ScZrIn (Cmcm); r2SCAN (remark: doubtful: a missing or small moment may come from starting with too little spin, or none); density of states within about 0.4 eV of the Fermi energy 1.125 states/eV per atom
trigonal ordered VS₀.₅Se₀.₅Te (P3m1); rVV10+SOC; density of states within about 0.2 eV of the Fermi energy 0.798 states/eV per atom; largest on-site spin moment 1.254 Bohr magnetons; highest atom-resolved orbital moment mL in absolute value 0.026 Bohr magnetons
tetragonal Mn₂PtGe (P4/mmm), -1.2% uniaxial strain parallel to [100]; HSE06; lowest q = 0 optical phonon frequency ν_opt (minus sign if imaginary) 86.08 cm⁻¹
trigonal LuAl₂Si₂ (P-3m1); PBEsol+D3; density of states within about 0.2 eV of the Fermi energy 0.287 states/eV per atom
orthorhombic ordered Be₂Zr₀.₅Ti₀.₅ (Immm), ε_biax = -1% in the (001) plane; HSE06; volume 12.2 Å³ per atom
tetragonal VNi₂Si₂ (P4/mbm); PBEsol (remark: without LO-TO splitting); ω_max(Γ) 422 cm⁻¹
orthorhombic ordered TaMo₀.₅W₁.₅ (Cmmm); SOGGA11; formation energy -0.06 eV/atom
tetragonal ordered Hf₂Ge₀.₅Si₀.₅ (I422); PET-OMat-S (machine-learned potential); C44 108.5 GPa; ν (Hill average) 0.226; longitudinal acoustic velocity (polycrystalline average) 4.622 km s⁻¹; transverse sound velocity vt of the polycrystalline aggregate 2.749 km s⁻¹; Debye temperature from elastic constants 339.1 K
cubic ordered Ba₀.₂₅Ca₀.₇₅O (Pm-3m); PBEsol+D3(BJ) (remark: doubtful: it includes the strain energy of another functional's geometry); enthalpy of mixing ΔH_mix from the Fm-3m end members BaO and CaO 191.0 meV per atom
B2 NiAl (Pm-3m), +2% uniaxial strain along [110]; revTPSS; calculated energy gap 0.00 eV; vs experimental value: unstrained NiAl (CsCl structure, Pm-3m): band gap = 0 eV (metallic, no gap)
orthorhombic Sr₂CuO₃ (Immm); optB88-vdW; volume 14.8 Å³ per atom; vs experimental value: volume = 14.54 Å³/atom (diffraction)
SrCa5P3At3 (Cm), at 4.5 GPa; r2SCAN; volume 28.6 Å³ per atom
orthorhombic HfVWSi₆ (Fmm2); r2SCAN; bulk resistivity at room temperature 24.2 μΩ-cm
ilmenite-type ZnSnO3 (R-3); GW (G0W0 from HSE06); calculated energy gap 3.90 eV; vs experimental value: band gap = 3.7 eV (powder, optical absorption)
orthorhombic VRu₂ (Immm); WC; lowest q = 0 optical phonon frequency ν_opt (minus sign if imaginary) 76.75 cm⁻¹
Ta3Fe (P4/mmm); LDA (VWN); density of states within about 0.2 eV of the Fermi energy 0.694 states/eV per atom; average band velocity magnitude at EF 4.588 10⁵ m/s; spin polarization P close to the Fermi level 14.92 %; largest on-site spin moment 0.697 Bohr magnetons